Simulation summary

[HSE06] orthorhombic GaAl3P2As2 [Amm2, #38]: theoretical largest Eg near the Fermi energy = 1.909 eV, theoretical energy separation between the highest filled and lowest empty states = 1.909 eV
[SOGGA] tetragonal Ga3AlN4 [I-42m, #121], neutral point defect V(Ga) (site 2 of 2), 32-atom supercell (remark: doubtful: the moment doesn't fit the electron count, so bands are partly filled on this k-mesh): theoretical largest Eg near the Fermi energy = 1.440 eV, theoretical energy separation between the highest filled and lowest empty states = 0.000 eV [experiment: Ga3AlN4 (alloy, P63mc): band gap = 3.95 eV (film, 106 nm, 300 K, spectroscopic ellipsometry)]